DFT results

DFT-r2SCAN predicts that YInTe2 (yttrium indium telluride) (R-3m) has a rigidity modulus of 21 GPa and an E-modulus of 51 GPa. r2SCAN+rVV10 gives HgCd4Te5 (mercury cadmium telluride) (I-4) a rigidity modulus of 14 GPa and an E-modulus of 37 GPa. DFT-r2SCAN gives LaO(O2) (Cmcm) a rigidity modulus of 38 GPa and an E-modulus of 101 GPa. DFT-r2SCAN gives Pr4IrAl (F-43m) a rigidity modulus of 24 GPa and an E-modulus of 63 GPa. r2SCAN+rVV10 predicts that Lu2(CN2)3 (R32) has a rigidity modulus of 28 GPa and an E-modulus of 76 GPa. DFT-r2SCAN predicts that LuAsO4 (I41/amd) has a rigidity modulus of 68 GPa and an E-modulus of 177 GPa. r2SCAN+rVV10 gives AuCu3-type ScIn3 (Pm-3m) a rigidity modulus of 25 GPa and an E-modulus of 68 GPa. DFT-r2SCAN predicts that CsMgNbO4 (cesium magnesium niobium oxide) (F-43m) has a rigidity modulus of 16 GPa and an E-modulus of 45 GPa. DFT-r2SCAN predicts that CaGaP (calcium gallium phosphide) (Cmcm) has a rigidity modulus of 50 GPa and an E-modulus of 118 GPa. DFT-r2SCAN gives the Er-Cu-Ga compound ErCu2Ga2 (P4/nmm) a rigidity modulus of 37 GPa and an E-modulus of 100 GPa. r2SCAN+rVV10 gives Na3AlAs2 (sodium aluminum arsenide) (Ibam) a rigidity modulus of 15 GPa and an E-modulus of 38 GPa. r2SCAN+D4 predicts that 1T-ZrS2 has a rigidity modulus of 23 GPa and an E-modulus of 57 GPa. DFT-r2SCAN predicts that RhAuBi2 (P-3m1) has a rigidity modulus of 24 GPa and an E-modulus of 66 GPa. DFT-r2SCAN predicts that Fe3Al2Si3 (P-1) has a rigidity modulus of 132 GPa and an E-modulus of 321 GPa. When Fe3Al2Si3 (P-1) is measured, the shear modulus is 102 GPa (polycrystal, 98% dense, ultrasonic sound velocities) and the Young's modulus is 249 GPa (polycrystal, 98% dense, ultrasonic sound velocities). DFT-r2SCAN predicts that Ti2S (titanium sulfide) (Pnnm) has a rigidity modulus of 92 GPa and an E-modulus of 232 GPa. r2SCAN+rVV10 gives Lu3CuGeSe7 (P63) a rigidity modulus of 29 GPa and an E-modulus of 76 GPa. DFT-r2SCAN gives Nd5Se7 (neodymium selenide) (C2/m) a rigidity modulus of 30 GPa and an E-modulus of 77 GPa. DFT-r2SCAN gives Sc3Fe2Si3 (Cmcm) a rigidity modulus of 85 GPa and an E-modulus of 203 GPa. r2SCAN+rVV10 gives ScTe2 (scandium telluride) (Immm) a rigidity modulus of 28 GPa and an E-modulus of 73 GPa. r2SCAN+rVV10 predicts that In4Sb3As (P-43m) has a rigidity modulus of 23 GPa and an E-modulus of 60 GPa. r2SCAN+U gives Y2Cr3O12 (Fddd) a rigidity modulus of 31 GPa and an E-modulus of 82 GPa. DFT-r2SCAN gives β-NaGaO2 a rigidity modulus of 35 GPa and an E-modulus of 91 GPa. DFT-r2SCAN predicts that TlPd2S3 (thallium palladium sulfide) (P-3m1) has a rigidity modulus of 18 GPa and an E-modulus of 45 GPa. DFT-r2SCAN predicts that MnGa2Se4 (manganese gallium selenide) (I-42m) has a rigidity modulus of 21 GPa and an E-modulus of 54 GPa. r2SCAN+rVV10 gives InGe2Sb (I-42d) a rigidity modulus of 30 GPa and an E-modulus of 77 GPa. DFT-r2SCAN gives NaZr3Te6 (sodium zirconium telluride) (P-31m) a rigidity modulus of 15 GPa and an E-modulus of 36 GPa. DFT-r2SCAN predicts that CaNiRuB2 (I-4m2) has a rigidity modulus of 72 GPa and an E-modulus of 173 GPa. DFT-r2SCAN predicts that M-YTaO4 (C2/c) has a rigidity modulus of 77 GPa and an E-modulus of 200 GPa. As measured, YTaO4 (P2/c) has a Young's modulus of 182 GPa (film, nanoindentation). DFT-r2SCAN predicts that InAl2P3 (Cc) has a rigidity modulus of 45 GPa and an E-modulus of 115 GPa. DFT-r2SCAN predicts that Ti8ON7 (Fm-3m) has a rigidity modulus of 187 GPa and an E-modulus of 459 GPa. DFT-r2SCAN predicts that Y2O2Se (P-3m1) has a rigidity modulus of 68 GPa and an E-modulus of 170 GPa. DFT-r2SCAN gives NaNbO2 (sodium niobium oxide) (P63/mmc) a rigidity modulus of 112 GPa and an E-modulus of 273 GPa.